When Ge substituting for Al in AlBN2 (R3m) (1 in 7) is calculated with r2SCAN+rVV10, the calculated largest energy gap near the Fermi level is 3.538 eV and the calculated energy separation between the highest filled and lowest empty states is 0.000 eV.

When vanadium substituting for Hf in scheelite hafnium germanate (1 in 4) is calculated with DFT-PBE, the calculated largest energy gap near the Fermi level is 1.115 eV and the calculated energy separation between the highest filled and lowest empty states is 0.533 eV.

We ran DFT-PBEsol on a neutral As-on-P antisite (site 1 of 4) in Ga4AlP4As (Cm) (30-atom cell) and found that its calculated largest energy gap near the Fermi level is 1.369 eV and its calculated energy separation between the highest filled and lowest empty states is 1.369 eV.

We ran r2SCANh on Sb substituting for S (next to 4 Cd) in Cd2S3Zn (P3m1) (1 in 12) (remark: doubtful) and found that its calculated largest energy gap near the Fermi level is 0.544 eV, its net spin magnetic moment per cell is 0.999 μ_B and its largest single-site spin moment (m_max) is 0.302 μ_B.

When a neutral H interstitial in GeSi5N8 (R-3m) (28-atom cell) is calculated with DFT-PBEsol, the calculated largest energy gap near the Fermi level is 1.956 eV and the calculated energy separation between the highest filled and lowest empty states is 0.000 eV.

We ran DFT-r2SCAN on W substituting for Nb in yttrium niobate (YNbO4) (P2/c) (1 in 4) and found that its calculated largest energy gap near the Fermi level is 2.970 eV and its calculated energy separation between the highest filled and lowest empty states is 0.518 eV. Experimentally, YNbO4 (C2/c) has an optical gap of 4.4 eV (at an unstated temperature, from Tauc plots of transmittance, on a single crystal).

When the neutral Zr self-interstitial in F2HfN2Zr (P-4m2) (24-atom cell) is calculated with HSE06@PBE, the calculated largest energy gap near the Fermi level is 2.536 eV and the calculated energy separation between the highest filled and lowest empty states is 1.816 eV.

We ran DFT-HSE06 on Mo3SeTe7W (P3m1) and found that its calculated largest energy gap near the Fermi level is 0.954 eV and its calculated energy separation between the highest filled and lowest empty states is 0.954 eV.